Calculated properties

With r2SCAN, we obtain for SrRu₂O₆ [P-31m, #162] a computed band-gap energy of 1.07 eV. In experiments on it, the band gap is 0.4 eV (single crystal, 10 K, Ru L3 RIXS).

Calculations on Sm2Ti2O7 [P21] with r2SCAN yield a bulk modulus K of 166 GPa. Experiment gives Sm2Ti2O7 (pyrochlore, Fd-3m) a bulk modulus of 185.4 GPa (single crystal, single-crystal high-pressure XRD).

Calculations on the CuBe₂InTe₄ (101) surface [I-42m, #121] with r2SCAN+rVV10 yield a surface formation energy of 0.59 J m⁻².

With r2SCAN, we obtain for Li10Zn21Ga6TeO38 [P3] a theoretical density of 4.98 g cm⁻³, an E_hull (compound itself excluded from the hull) of 34 meV per atom and a cohesive energy of 4.11 eV/atom.

With r2SCAN+rVV10, we obtain for the (010) surface of Cs2WO4 [Pnma] a surface formation energy of 0.33 J m⁻².

Calculations on TlSr2MnMoReO12 [C2/c] with r2SCAN yield a ΔEf of -2.17 eV/atom.

With the study of a defect in DD-RSH-CAM (with r2SCAN+rVV10's lattice and size correction), we obtain for Hᵢ in CaInP₁₂ON₂₁ [P2₁/m, #11] a DD-RSH-CAM donor level of Hi below the conduction band minimum of 0.68 eV, a defect acceptor level above the VBM (DD-RSH-CAM) of 3.63 eV, a depth of the deepest CTL from the closest band edge (DD-RSH-CAM functional) of 0.68 eV and a DD-RSH-CAM formation energy of H_i⁺ at the VBM referenced to H₂ gas of -2.06 eV.

With r2SCAN+rVV10, we obtain for KNaMgSnSe4 [P-42c] a ΔEf of -1.11 eV/atom.

With r2SCAN+rVV10, we obtain for Pb₇GdTh₈SeCl₄₇ [P1, #1] a ΔEf of -2.15 eV/atom.

With r2SCAN, we obtain for Hf₃SnO₈ [Pmmm, #47] a bulk modulus K of 221 GPa.

With r2SCAN, we obtain for Ba₇Sr₁₆MgFe₁₆N₃₂ [Pm, #6] a mean atomic volume of 18.7 Å^3/atom.

With r2SCAN, we obtain for RaCu₂ThS₄ [P2₁, #4] a theoretical density of 6.33 g cm⁻³, an E_hull (compound itself excluded from the hull) of 91 meV per atom and a cohesive energy of 4.86 eV/atom.

Calculations on the VFeOsAl (331) surface [F-43m, #216] (NM calculation) with r2SCAN yield a surface formation energy of 3.41 J m⁻².

Calculations on V_Te[0] in Ir₂Te₃Se₃ [Pmn2₁, #31] with r2SCAN+rVV10 yield a net moment change per monovacancy (ΔM_vac) of 0.00 μ_B.

With r2SCAN+rVV10, we obtain for Sr₅O₄ [P4/nmm, #129] a mean atomic volume of 20.0 Å^3/atom.

Calculations on the V₄RuAu₂ (001) surface [I4/mmm, #139] with r2SCAN yield an E_vac − EF of 4.73 eV.

With DD-r2SCANH with spin-orbit coupling, we obtain for Rb2CuAs [Cmcm] a computed band-gap energy of 2.30 eV.

With r2SCAN+rVV10, we obtain for InGaTe₂ [P2/m, #10] a ΔEf of -0.41 eV/atom.

With r2SCAN+U, at the ground state's structure, we obtain for BaSrSiO₄ [Pnma, #62] an estimated depth of the Ce³⁺ 5d level below the conduction band edge of 1.65 eV.

With r2SCAN+rVV10, we obtain for sodium aluminum iodide [Pnma, #62] a bulk modulus K of 11 GPa.

Calculations on the RaNbO₃ (010) surface [Cmcm, #63] with r2SCAN+rVV10 yield a surface formation energy of 0.45 J m⁻².

Calculations on Pb₂Mn₃O₈ [R-3m, #166] with r2SCAN+U+rVV10 yield a ΔEf of -1.67 eV/atom.

With r2SCAN+U, we obtain for defect spinel Zn₂Ti₃O₈ a modulus of rigidity of 56 GPa and a Young's modulus E of 148 GPa.

Calculations on Ba₂LuHfHO₅ [Cmcm, #63] with r2SCAN yield a theoretical density of 7.84 g cm⁻³, an E_hull (compound itself excluded from the hull) of 25 meV per atom and a cohesive energy of 6.27 eV/atom.